First-principles data

HSE12s gives a free-standing 2D crystal of Cu2TiTe3 (P21/m, No. 11) (2 layers) (remark: doubtful) a theoretical smallest direct gap of 0.460 eV.

DFT-HSE06 predicts that In2Ga2BAs5 (010) (Cm, No. 8) (5.9 Å film) has a theoretical smallest direct gap of 0.924 eV.

r2SCAN+rVV10 gives the (110) surface of SnGe2 (Imma) (4.0 Å film, hydrogen-capped) a theoretical smallest direct gap of 3.221 eV.

DFT-r2SCAN gives In3GaAlSb5 (100) (Imm2, No. 44) (6.8 Å film) a theoretical smallest direct gap of 0.572 eV.

DFT-HSE06 predicts that InBNP (010) (Cm, No. 8) (7.5 Å film) has a theoretical smallest direct gap of 1.331 eV.

HISS+SOC gives Ga2AlAs3 (Cc, No. 9) a theoretical smallest direct gap of 1.913 eV and a hole mass (harmonic mean over directions) of 0.227 m_e.

DFT-HSE06 predicts that RuOsTe4 (110) (P2/m, No. 10) (9.6 Å film) has a theoretical smallest direct gap of 0.951 eV.

r2SCAN+rVV10 predicts that Mg2ZnO3 (010) (Cmmm, No. 65) (12.7 Å film) has a theoretical smallest direct gap of 3.615 eV.

DFT-HSE06 predicts that ordered In2S1.5Se1.5 (100) (C2, No. 5) (4.9 Å film) has a theoretical smallest direct gap of 1.603 eV.

HISS+SOC gives PtPdTe2Se2 (010) (Pc, No. 7) (6.5 Å film) a theoretical smallest direct gap of 1.721 eV.

DFT-r2SCAN predicts that Cs2GeSeTe (010) (P21/m, No. 11) (4.4 Å film) has a theoretical smallest direct gap of 1.400 eV.

HISS predicts that SrMgZn2F8 (Cmmm, No. 65) has a theoretical smallest direct gap of 8.447 eV.

As measured, bulk SnS (orthorhombic, Pnma) has a smallest direct gap of 1.3 eV (bulk). OFR2 predicts that a sheet of SnS (Cmc21) (2 layers) has a theoretical smallest direct gap of 1.577 eV.

HISS gives FrK2As (Fm-3m, No. 225) a theoretical smallest direct gap of 1.387 eV.

PBEsol+U gives Cs2Pt2NiSe4 (Fmmm) a theoretical smallest direct gap of 0.926 eV.

HISS gives RbMgBi (100) (P4/nmm, No. 129) (7.4 Å film) a theoretical smallest direct gap of 0.997 eV.

Measurements on Ga0.4Al0.6N (alloy, wurtzite, P63mc) find a band gap of 4.72 eV (film, 295 K, optical transmission). optPBE-vdW predicts that ordered Ga0.4Al0.6N (110) (I4/mmm, No. 139) (8.2 Å film) has a theoretical smallest direct gap of 1.658 eV.

r2SCAN+D3(BJ)-ATM predicts that barite (barium sulphate) has a theoretical smallest direct gap of 7.136 eV.

DFT-HSE06 gives the (010) surface of Ca2PbSnO6 (P21/c) (8.7 Å film) a theoretical smallest direct gap of 2.383 eV.

DFT-HSE06 predicts that K2CaSn2S4 (100) (C2/m, No. 12) (19.5 Å film) has a theoretical smallest direct gap of 1.741 eV.

r2SCAN+D3(BJ)-ATM predicts that K3InBr4 (I4/mmm, No. 139) has a theoretical smallest direct gap of 2.664 eV.

vdW-DF2 gives a free-standing 2D crystal of Bi5SbS2Te7 (Cm, No. 8) (2 layers) a theoretical smallest direct gap of 0.749 eV.

HISS predicts that LiLa2NbO6 (010) (P21/c, No. 14) (5.8 Å film) has a theoretical smallest direct gap of 5.341 eV.

DFT-HSE06 predicts that Pb4SnSSe4 (I4/m, No. 87) has a theoretical smallest direct gap of 0.541 eV.

EV93 predicts that In4AlAs2Sb3 (100) (Imm2, No. 44) (4.4 Å film) has a theoretical smallest direct gap of 1.157 eV.

HSE12s gives RaPbTeO6 (11-20) (P312, No. 149) (11.0 Å film) a theoretical smallest direct gap of 3.455 eV.

SG4 gives InAl4As4Sb (11-20) (R3m, No. 160) (8.3 Å film) a theoretical smallest direct gap of 1.242 eV.

HLE17 predicts that CsHSe (R3m, No. 160) has a theoretical smallest direct gap of 3.944 eV.

HSE12 predicts that CsCaSbCl6 (11-20) (P312, No. 149) (3.5 Å film) has a theoretical smallest direct gap of 3.642 eV.

DFT-HSE06 predicts that Na2ZnPH (P21/m, No. 11) has a theoretical smallest direct gap of 2.465 eV.

DFT-HSE06 gives SnPtO4 (I41md, No. 109) a theoretical smallest direct gap of 2.710 eV.

DFT-HSE06 predicts that ordered Si0.5Sn0.5 (100) (Pmna, No. 53) (8.3 Å film, hydrogen-capped) has a theoretical smallest direct gap of 1.308 eV.